First-principles data

Q: What does DFT (PBE) give for lithium scandium tetrafluoride (space group R-3m, #166) (remark: doubtful)?
A: The electron effective mass is 8.23 m_e.

Task: estimate the PBE+D3 result for ordered Ga₀.₅Al₀.₅As₀.₅Sb₀.₅ (space group Pmm2, #25) (remark: doubtful: the gap is so narrow that the bands may be crossed or inverted).
Answer: computed smallest direct gap 0.277 eV

Task: estimate the PET-OMAD-S (machine-learned potential) result for Al₃As₂Sb (space group I-4m2, #119).
Answer: elastic stiffness coefficient c44 42.66 GPa

Task: estimate the r2SCAN+rVV10 result for germanium monoxide (space group P4/nmm, #129) (at 1.5 GPa).
Answer: volume change -2.909 %

Task: estimate the PBE+D3(BJ) result for MoTaSe₃Te (space group P3m1, #156).
Answer: magnetic moment 0.04 μB per atom

Q: What does PET-OMat-S (machine-learned potential) give for NaCl-type indium monotelluride (at 4 GPa)?
A: The average volume per atom is 28.7 A^3/atom.
In experiments on InTe (Fm-3m) at ambient pressure, the volume is 29.22 Å³/atom (diffraction).

Q: What does DFT (PBEsol) give for CsRbSnI₆ (cesium rubidium tin iodide) (space group F-43m, #216) (+1.5% biaxial strain in the (111) plane, other dimensions held)?
A: The E_strained − E_unstrained is 1.543 meV per atom and the mean in-plane stress σ∥ (positive = tensile) is 0.368 GPa.

Task: estimate the PET-OMat-S (machine-learned potential) result for Pt3PdGeSi3 (space group Pm) (+3% biaxial strain in the (100) plane).
Answer: average volume per atom 16.0 A^3/atom

Task: estimate the DFT (PBEsol) result for PbTi₂SnO₆ (lead titanium tin oxide) (space group P4/mmm, #123) (remark: doubtful).
Answer: electron effective mass 0.65 m_e

Q: What does DFT (PBEsol) give for intermetallic RhPt (space group R-3m, #166)?
A: The near-Fermi-level density of states (DOS, window half-width ≈ 0.2 eV) is 1.645 states/eV per atom and the average electron speed at the Fermi level is 4.342 10⁵ m/s.

Q: What does rev-vdW-DF2 give for ordered In₀.₅Ga₀.₅S₀.₁₂₅Se₀.₈₇₅ (space group Pm, #6)?
A: The average volume per atom is 26.9 A^3/atom.

Task: estimate the DFT (PBE) result for tetragonal SrTiO3 (space group I4/mcm) (-3% biaxial strain in the (001) plane) (remark: without LO-TO splitting).
Answer: highest phonon wavenumber at q = 0 (without LO–TO splitting) 828 cm⁻¹
In experiments on unstrained SrTiO3 (cubic perovskite, Pm-3m), the highest zone-centre phonon is 544 cm⁻¹ (single crystal, 300 K, infrared ellipsometry).

Q: What does DFT (PBE) give for HfTiO4 (space group Pmmm) (+1.5% uniaxial strain along [010]) (remark: doubtful)?
A: The electron effective mass is 1.02 m_e.

Task: estimate the GW (G₀W₀@PBE) result for titanium orthosilicate (space group Cmmm, #65) (+1.5% uniaxial strain along [001]).
Answer: computed VBM–CBM gap 2.87 eV

Task: estimate the DFT (PBEsol) result for fcc Fe (space group Fm-3m) (remark: not the ground state; doubtful).
Answer: average volume per atom 9.8 A^3/atom
Experimentally, Fe (Fm-3m) has a volume of 11.58 Å³/atom (diffraction).

Q: What does DFT (PBEsol) give for intermetallic MnPdPtNi₉ (space group P4mm, #99)?
A: The near-Fermi-level density of states (DOS, window half-width ≈ 0.4 eV) is 1.339 states/eV per atom, the spin polarisation near the Fermi level is -38.40 % and the maximum spin magnetic moment on a single atom is 3.180 Bohr magnetons.

Q: What does MACE-MPA-0 (machine-learned potential) give for Sr₂ZrNbO₆ (strontium zirconium niobium oxide) (space group P4/mmm, #123)?
A: The elastic stiffness coefficient c44 is 58.75 GPa.

Task: estimate the AM05 result for intermetallic MnFe₂ (space group Fmmm, #69) (+4.5% shear strain between [001] and [100]).
Answer: computed VBM–CBM gap 0.00 eV

Q: What does PET-OMat-S (machine-learned potential) give for Hf2NbMoN4 (space group P3m1) (+1.6% biaxial strain in the (0001) plane)?
A: The E_strained − E_unstrained is 6.924 meV per atom and the mean in-plane stress σ∥ (positive = tensile) is 5.977 GPa.

Task: estimate the DFT (PBE) result for intermetallic HfFe₆Al₆ (space group Immm, #71).
Answer: E_form -0.39 eV per atom

Q: What does DFT (PBEsol) give for Mo₄GaSe₈ (molybdenum gallium selenide) (space group F-43m, #216) (+0.5% biaxial strain in the (111) plane) (remark: doubtful: the cells may differ in a second way, such as a distortion that only some of them made, so their differences needn't come from the stated change)?
A: The length of lattice vector a is 10.12 Å, the volumetric mass density is 6.960 g cm⁻³, the mean nearest-neighbour distance is 2.437 Å, the shortest Ga–X distance (X in the first shell) is 2.411 Å, the distance from Ga to its farthest first-shell neighbor is 2.412 Å and the out-of-plane strain ε⊥ for the (111) orientation is -1.040 %.
Experiment gives unstrained Mo4GaSe8 (F-43m) a = 10.165 Å (65 K, diffraction).

Task: estimate the PET-OMat-S (machine-learned potential) result for Sn2GeSiN4 (space group Pmc21) (remark: without LO-TO splitting).
Answer: highest phonon wavenumber at q = 0 (without LO–TO splitting) 888 cm⁻¹

Q: What does SevenNet-l3i5 (machine-learned potential) give for intermetallic WHg₃ (space group I4/mmm, #139)?
A: The average volume per atom is 20.8 A^3/atom.

Q: What does BLYP give for ordered InSb₀.₂₅As₀.₇₅ (space group P-43m, #215) (remark: doubtful)?
A: The lowest zone-center optical phonon frequency (negative if imaginary) is 49.71 cm⁻¹.